Computed values

orthorhombic Nb3VAu2 intermetallic (space group Amm2, no. 38) was studied in PET-OMat-S (machine-learned potential), where its E_form equals -0.08 eV/atom.

Ba4Sn3GeO12 (space group P1) was studied in HSE06 hybrid DFT, where its E_form equals -2.22 eV/atom.

Within vdW-DF-cx, triclinic ordered MgAs0.75P1.25 (space group P1, no. 1) (remark: doubtful: it includes the strain energy of another functional's geometry) is found to have an E_form of -0.28 eV/atom.

orthorhombic VIr2Al8 intermetallic (space group Immm, no. 71) was studied in MACE-MPA-0 (machine-learned potential), where its E_form equals -0.56 eV/atom.

Within DFT-LDA, orthorhombic titanium molybdenum cobalt silicide (Ti3MoCo2Si3) (space group Amm2, no. 38) (remark: doubtful: it includes the strain energy of another functional's geometry) is found to have an E_form of -0.81 eV/atom.

monoclinic francium yttrium lutetium sulfide (Fr3YLu2S6) (space group C2/m, no. 12) was studied in HSE06 hybrid DFT, where its E_form equals -1.96 eV/atom.

monoclinic Hf4NbC2N3 (space group Cm, no. 8) was studied in DFT (PBEsol), where its E_form equals -1.46 eV/atom.

orthorhombic strontium lead fluoride (SrPb2F6) (space group Immm, no. 71) was studied in PET-MAD-S 1.6 (machine-learned potential), where its E_form equals -3.16 eV/atom.

cubic K2Pt intermetallic (space group Fm-3m, no. 225) was studied in SCAN (remark: doubtful: it includes the strain energy of another functional's geometry), where its E_form equals -0.04 eV/atom.

Within N12, rhombohedral Fe3Ni5 intermetallic (space group R3m, no. 160) (remark: doubtful: it includes the strain energy of another functional's geometry) is found to have an E_form of 0.03 eV/atom.

Within mBEEF, monoclinic TaMoRu2Ni2Si6 (space group Cm, no. 8) (remark: doubtful: it includes the strain energy of another functional's geometry) is found to have an E_form of -0.25 eV/atom.

zircon-type HoAsO4 was studied in SevenNet-l3i5 (machine-learned potential), where its E_form equals -2.39 eV/atom.

tetragonal Hf2Rh2Au intermetallic (space group P4/mbm, no. 127) was studied in PET-OMat-S (machine-learned potential), where its E_form equals -0.74 eV/atom.

tetragonal VNi2Ga intermetallic (space group I4/mmm, no. 139) was studied in HSE06 hybrid DFT (remark: doubtful: it includes the strain energy of another functional's geometry), where its E_form equals -0.31 eV/atom.

Within r2SCAN meta-GGA, orthorhombic TiWRu6Al4 intermetallic (space group Pmmm, no. 47) is found to have an E_form of -0.70 eV/atom.

monoclinic La2Fe2CSi2 (space group C2/m, no. 12) was studied in DFT-LDA (remark: doubtful: it includes the strain energy of another functional's geometry), where its E_form equals -0.57 eV/atom.

Within HSE06 hybrid DFT, WCr2 (space group P63/mmc) (remark: doubtful: it includes the strain energy of another functional's geometry) is found to have an E_form of 0.86 eV/atom.

monoclinic CsKNa2TeSe (space group Pm, no. 6) was studied in DFT-LDA (remark: doubtful: it includes the strain energy of another functional's geometry), where its E_form equals -1.05 eV/atom.

Within PET-OMat-S (machine-learned potential), D03 Fe3Ge is found to have an E_form of -0.10 eV/atom.

When PtSi (Pnma) is measured, the formation enthalpy is -120 kJ/mol, or -0.62 eV/atom (298.15 K). tetragonal platinum silicide (PtSi) (space group I4/mcm, no. 140) was studied in HSE06 hybrid DFT (remark: doubtful: it includes the strain energy of another functional's geometry), where its E_form equals -0.72 eV/atom.

Within PET-MAD-S 1.6 (machine-learned potential), ZrTi2Nb6 (space group C2/m) is found to have an E_form of 0.04 eV/atom.

La4Sb3Bi (space group I4/mmm) was studied in DFT (PBEsol), where its E_form equals -1.21 eV/atom.

monoclinic In2AlPAs2 (space group Pm, no. 6) was studied in r2SCAN meta-GGA, where its E_form equals -0.45 eV/atom.

In the lab, TiAs (P63/mmc) shows a formation enthalpy of -35.8 kcal/mol (298 K). Within r2SCAN+SOC, cubic titanium arsenide (TiAs) (space group P213, no. 198) (remark: doubtful: it includes the strain energy of another functional's geometry) is found to have an E_form of -0.92 eV/atom.

tetragonal strontium tin antimonide (Sr2SnSb2) (space group P4/mbm, no. 127) was studied in PET-OMAD-S (machine-learned potential), where its E_form equals -0.77 eV/atom.

PtPdNi2Si3Ge (space group Pm) was studied in DFT (PBEsol), where its E_form equals -0.58 eV/atom.

tetragonal AgIn3Sb2Te2 (space group P-4m2, no. 115) was studied in N12, where its E_form equals -0.13 eV/atom.

rhombohedral potassium scandium selenide (KScSe2) (space group R3m, no. 160) was studied in r2SCAN+SOC (remark: doubtful: it includes the strain energy of another functional's geometry), where its E_form equals -1.87 eV/atom.

Within r2SCAN meta-GGA, triclinic CdHg5S2Se4 (space group P1, no. 1) (remark: doubtful) is found to have an E_form of -0.31 eV/atom.

orthorhombic Zr2Hf4SeS (space group Amm2, no. 38) was studied in mBEEF, where its E_form equals -0.71 eV/atom.

Within BEEF-vdW, monoclinic Rh2Ga5 intermetallic (space group C2/c, no. 15) (remark: doubtful: it includes the strain energy of another functional's geometry) is found to have an E_form of -0.42 eV/atom.

Within HSE06 hybrid DFT, Ba2SeTe (space group R-3m) is found to have an E_form of -2.16 eV/atom.